Calculated properties

According to r2SCAN, MgCdTe2 (space group Cm) has a V/N of 34.5 Å3/atom.
At the r2SCAN level, tetragonal Cu2CoSrO4 (space group P4/mmm) (remark: doubtful: the cell isn't fully relaxed) shows a V/N of 13.2 Å3/atom.
At the MACE-MPA-0 (machine-learned potential) level, rhombohedral Al2Bi2BaO7 (space group R32) shows a V/N of 18.7 Å3/atom.
According to HISS+SOC, monoclinic AlCu2Ba (space group C2/m) has a V/N of 23.5 Å3/atom.
According to HISS, cubic AgTi3 (space group Pm-3n) (-3% biaxial strain in the (001) plane) has a V/N of 16.1 Å3/atom. As measured, unstrained AgTi3 (P4/mmm) has a volume of 17.31 Å³/atom (diffraction).
According to PET-MAD-S 1.6 (machine-learned potential), C54 TiGe2 (space group Fddd) (-0.5% biaxial strain in the (001) plane) has a V/N of 15.8 Å3/atom. Measurements on unstrained TiGe2 (Fddd) find a volume of 15.97 Å³/atom (diffraction).
According to vdW-DF3-opt2, Ca6S5Se (space group C2/m) (-1% uniaxial strain along [100]) has a V/N of 23.0 Å3/atom.
At the PBEsol level, ZnWO4 (space group I41/a) (remark: doubtful: it relaxed to a cell whose proportions differ from the given one's by over 8%) shows a V/N of 10.9 Å3/atom. As measured, ZnWO4 (P2/c) has a volume of 11.07 Å³/atom (293 K, diffraction).
According to PBE0, tetragonal NBT (space group P4mm) has a V/N of 12.8 Å3/atom.
According to HSEsol, tetragonal PdLa2Mg2 (space group I4/mmm) has a V/N of 26.7 Å3/atom.
According to PET-OMAD-S (machine-learned potential), Li3NbO4 (space group I4/mmm) (at 3 GPa) has a V/N of 8.6 Å3/atom. In experiments on Li3NbO4 (C2/m) at ambient pressure, the volume is 9.48 Å³/atom (300 K, diffraction).
According to GFN1-xTB (tight binding), h-boron nitride (space group P63/mmc) (+2.4% biaxial strain in the (0001) plane) has a V/N of 9.7 Å3/atom. When unstrained BN (P63/mmc) is measured, the volume is 9.04 Å³/atom (diffraction).